r²SCAN+rVV10 run on ReBe2O5F (No. 2) finished: modulus of rigidity = 27 GPa, elastic modulus = 65 GPa
r2SCAN meta-GGA run on chalcostibite copper antimony disulphide finished: bulk modulus B = 48 GPa; vs observed: bulk modulus = 49 GPa (single crystal, synchrotron single-crystal XRD in neon)
HSE06 hybrid DFT run on CaCuN (I4/mmm), no spin finished: volume per atom = 16 Å³ per atom
DFT (PBE) run on Ru2VAs (No. 225) finished: volume per atom = 14 Å³ per atom